Simulation summary

Within rev-vdW-DF2, Ge$_3$TeS$_2$ (#156) is found to have a ΔE$_f$ of -0.2 eV per atom. Within vdW-DF-cx, Ba$_2$CuCd (#194) is found to have a ΔE$_f$ of -0.1 eV per atom. zinc gallate spinel (without spin polarization) was studied in r²SCAN+rVV10, where its ΔE$_f$ equals -2.1 eV per atom. Within optB86b-vdW, TiTeSe (#156) is found to have a ΔE$_f$ of -0.9 eV per atom. germanium ditelluride (#164) was studied in vdW-DF3-opt2, where its ΔE$_f$ equals 0.0 eV per atom. Within r²SCAN, Sr3Ca3Ru4O14 (P1) is found to have a ΔE$_f$ of -2.2 eV per atom. Bi$_2$(TeO$_3$)$_3$ (#14) was studied in HSE, where its ΔE$_f$ equals -1.0 eV per atom. Within r²SCAN, B$_2$AsP (#122) is found to have a ΔE$_f$ of -0.3 eV per atom. Within r²SCAN, Al$_2$SbP (#115) is found to have a ΔE$_f$ of -0.4 eV per atom. Within r²SCAN, sodium calcium pyrophosphate (#2) is found to have a ΔE$_f$ of -2.7 eV per atom. BiIn$_3$Se$_2$ (#139) was studied in r²SCAN+rVV10, where its ΔE$_f$ equals -0.4 eV per atom. PuRhBi (#62) was studied in r²SCAN+rVV10, where its ΔE$_f$ equals -0.6 eV per atom. Within r²SCAN, Dy$_4$Zr$_3$SnO$_{14}$ (#166) is found to have a ΔE$_f$ of -3.6 eV per atom. Ba$_3$Mg$_8$Cd(PO$_4$)$_8$ (#147) was studied in r²SCAN0, where its ΔE$_f$ equals -2.9 eV per atom. franklinite (zinc ferrite) was studied in r²SCAN+U, where its ΔE$_f$ equals -1.7 eV per atom. Measurements on it find a formation enthalpy of -1172 kJ/mol (298 K, Barin's thermochemical tables). Within r²SCAN+rVV10, TlMgAsO$_4$·6H$_2$O (#31) is found to have a ΔE$_f$ of -1.3 eV per atom.